Simulation summary

With PBEsol+SOC, we obtain for tetragonal EuFCl (P4/nmm) a largest local spin magnetic moment μ_spin of 6.640 μ_B and a maximum absolute local orbital moment of 0.053 μ_B.
Calculations on Mg2VO4 (C2/m) with r2SCAN meta-GGA yield a largest local spin magnetic moment μ_spin of 0.862 μ_B.
When Ba2MnWO6 (Fm-3m) is measured, the ordered moment is 4.5 μB (cubic double perovskite, for Mn, 2 K, neutron powder diffraction). Calculations on double perovskite Ba2MnWO6 with HSE06 hybrid DFT (remark: not the ground state) yield a largest local spin magnetic moment μ_spin of 4.432 μ_B.
In the lab, NiWO4 (P2/c) shows an ordered moment of 2.25 μB (for Ni, by neutron diffraction, on a single crystal). Calculations on monoclinic nickel tungsten oxide NiWO4 (P2/c) (biaxially strained by -2% in the (001) plane) with HSE06 hybrid DFT (remark: not the ground state) yield a largest local spin magnetic moment μ_spin of 1.746 μ_B, a strain energy of 8.433 meV atom⁻¹ and a mean biaxial stress (tension positive) of -6.427 GPa.